DFT results

HSE gives AgAuS2 (P2_1/c, #14) a theoretical widest band gap in the vicinity of the Fermi level of 0.872 eV and a theoretical highest occupied to lowest unoccupied eigenvalue gap of 0.872 eV.

HSE gives Pb on the Sn site (PbSn) in BaAu2SnS4 (C222_1, #20) (on 1 of 4 sublattice sites) a theoretical widest band gap in the vicinity of the Fermi level of 1.333 eV and a theoretical highest occupied to lowest unoccupied eigenvalue gap of 1.333 eV.

vdW-DF2 gives Ca substituting for Hf in cubic Hf3N4 (I-43d) (1 in 12) a theoretical widest band gap in the vicinity of the Fermi level of 1.444 eV and a theoretical highest occupied to lowest unoccupied eigenvalue gap of 0.000 eV. As measured, undoped Hf3N4 (cubic (c-Hf3N4), I-43d) has a band gap of 1.8 eV.

OFR2 predicts that Ba on the Zr site (BaZr) in tetragonal ZrO2 (on 1 of 16 sublattice sites) has a theoretical widest band gap in the vicinity of the Fermi level of 3.817 eV and a theoretical highest occupied to lowest unoccupied eigenvalue gap of 3.817 eV. Experiment gives undoped ZrO2 (tetragonal, P42/nmc) a band gap of 5.78 eV (direct).

BLYP gives RbLi2F3 (I4/mmm) a theoretical widest band gap in the vicinity of the Fermi level of 6.829 eV and a theoretical highest occupied to lowest unoccupied eigenvalue gap of 6.829 eV.

HSE gives Pb3Zn2S2Te3 (Cm) a theoretical widest band gap in the vicinity of the Fermi level of 1.345 eV and a theoretical highest occupied to lowest unoccupied eigenvalue gap of 1.345 eV.

r²SCAN gives Br on the S site (BrS) in ordered PbSe0.5S0.5 (P4/mmm, #123) (12.5% Br-doped, under +0.75% (001) epitaxial strain) a theoretical widest band gap in the vicinity of the Fermi level of 0.317 eV and a theoretical highest occupied to lowest unoccupied eigenvalue gap of 0.000 eV. As measured, undoped PbSe0.5S0.5 (alloy, Fm-3m) has a band gap of 0.33 eV (300 K).

r2SCAN+rVV10 predicts that C on the N site (CN) (next to 4 Al) in ordered Sc0.25Al0.75N (Amm2, #38) (on 1 of 32 sublattice sites) has a theoretical widest band gap in the vicinity of the Fermi level of 1.928 eV and a theoretical highest occupied to lowest unoccupied eigenvalue gap of 0.963 eV.